First-principles data

| crystal | space group | system | method | remark | result | measured |
|---|---|---|---|---|---|---|
| tetragonal lithium hydroxide | #129 | biaxially strained by +1% in the (001) plane | rev-vdW-DF2 | - | mean atomic volume 9.0 Å3/atom | unstrained LiOH (P4/nmm): volume = 9.08 Å³/atom (diffraction) |
| GdAgPb | P63/mmc | - | SevenNet-l3i5 (machine-learned potential) | - | Voigt–Reuss–Hill shear modulus 22.47 GPa; Hill Young's modulus E_H 59.91 GPa; C11 105.9 GPa; C12 55.75 GPa; C13 44.68 GPa; C33 62.69 GPa | - |
| umangite (Cu3Se2) | - | - | PBE | doubtful: it includes the strain energy of another functional's geometry | E_form -0.12 eV/atom | formation enthalpy = -96.8 kJ/mol (298 K) |
| trigonal Nb2W2Se5Te3 | #156 | biaxially strained by +0.5% in the (0001) plane | rev-vdW-DF2 | - | mean density of states in a window of roughly ±0.4 eV centred on E_F 0.424 states/eV per atom; energy relative to the unstrained structure 0.496 meV atom⁻¹; average in-plane normal stress (+ tensile, − compressive) 0.869 GPa | - |
| SrPbPI | - | sheet | PBE+D3 | - | calculated electronic band gap 1.08 eV | - |
| rhombohedral Ti2Pd2AlP | #160 | - | PBE | - | average electron effective mass 2.07 m0 | - |
| tetragonal Ba2ZrTiO6 | #123 | biaxially strained by -0.5% in the (100) plane | PBEsol | - | calculated electronic band gap 1.80 eV | unstrained Ba2ZrTiO6 (alloy, Pm-3m): band gap = 3.3 eV (diffuse reflectance) |
| 2H-silicon carbide | - | biaxially strained by -0.75% in the (0001) plane | GFN1-xTB (tight binding) | - | lowest zone-centre optic mode frequency (negative when imaginary) 233.9 cm-1 | - |
| hexagonal BaSnGe3O9 | #188 | biaxially strained by +2.4% in the (10-10) plane | PBEsol | - | energy relative to the unstrained structure 8.475 meV atom⁻¹; average in-plane normal stress (+ tensile, − compressive) 3.852 GPa | - |
| Cd2HgSe3 | P3m1 | - | PBE | - | mean atomic volume 30.0 Å3/atom | - |
| monoclinic Ge4SSe2Te | #6 | uniaxial strain ε = +3% along [001] | LDA | doubtful | hole conductivity effective mass (directional harmonic mean) 0.476 m0 | - |
| hexagonal La5Sn3 | #193 | lattice parameters set to La5Pb3 values | SCAN | - | calculated electronic band gap 0.00 eV | - |
| 312 MAX phase Ti3C2Ge | - | - | LDA | - | mean density of states in a window of roughly ±0.4 eV centred on E_F 0.299 states/eV per atom | - |
| hexagonal AlSn | #187 | uniaxial strain ε = -1.5% along [0001] | PBE | - | a-axis length 4.284 Å; c lattice constant 3.171 Å; density 4.801 g cm⁻³; average nearest-neighbor distance ⟨d_NN⟩ 2.938 Å; shortest center-to-vertex distance in the Al coordination polyhedron 2.938 Å; largest Al–ligand distance in the first coordination shell 3.171 Å | - |
| monoclinic niobium oxide diiodide | #5 | -3% [001] uniaxial strain, lateral dimensions fixed | MACE-MPA-0+D3(BJ) (machine-learned potential) | - | lowest zone-centre optic mode frequency (negative when imaginary) 43.97 cm-1 | - |
| HfZrO4 | P-4m2 | +4.5% biaxial strain in the (001) plane, other dimensions held | PBEsol | without LO-TO splitting | maximum zone-center phonon frequency (no LO-TO splitting) 604 cm-1 | - |
| Hf2CSi | R-3m | - | PBE | - | mean density of states in a window of roughly ±0.2 eV centred on E_F 0.362 states/eV per atom; average Fermi velocity 5.802 10⁵ m/s | - |
| trigonal BaMoP2O8 | #164 | - | PBEsol | - | net spin moment 0.17 μB/atom | - |
| orthorhombic Fe2CoPd | #65 | biaxially strained by +2% in the (010) plane, cell otherwise fixed | PET-OMat-S (machine-learned potential) | - | energy relative to the unstrained structure 10.37 meV atom⁻¹; average in-plane normal stress (+ tensile, − compressive) 6.239 GPa | - |
| trigonal Sn2GeS3 | #164 | - | MACE-MPA-0 (machine-learned potential) | - | mean atomic volume 23.4 Å3/atom | - |
| trigonal ordered Mo0.5W0.5Se2 | #164 | - | GFN1-xTB (tight binding) | doubtful: it relaxed to a cell whose proportions differ from the given one's by over 8% | mean atomic volume 19.3 Å3/atom | - |
| MgCd2S3 | P63mc | - | LDA | - | mean atomic volume 23.8 Å3/atom | - |
| CoNi3GeSi3 | Pm | - | LAK | - | mean density of states in a window of roughly ±0.2 eV centred on E_F 0.268 states/eV per atom | - |
| trigonal ordered Hg0.375Zn0.625S | #156 | biaxially strained by +1% in the (0001) plane | PBE | - | out-of-plane strain ε_⊥ for the (0001) orientation -0.664 % | - |